We ran MACE-MPA-0 (machine-learned potential) on ilmenite-type ZnSnO3 in R-3 and found that its volume is 11.9 Å³ per atom.
Experimentally, SnAgLi2 (F-43m) has a volume of 17.58 Å³/atom (diffraction). When cubic SnAgLi2 in F-43m is calculated with DFT (PBE), the volume is 17.9 Å³ per atom.
We ran DFT (PBE) on trigonal Si3GeSn2 in P3m1 and found that its volume is 25.9 Å³ per atom.
We ran DFT (PBE) on W6CoIr in Pm-3 and found that its volume is 15.4 Å³ per atom.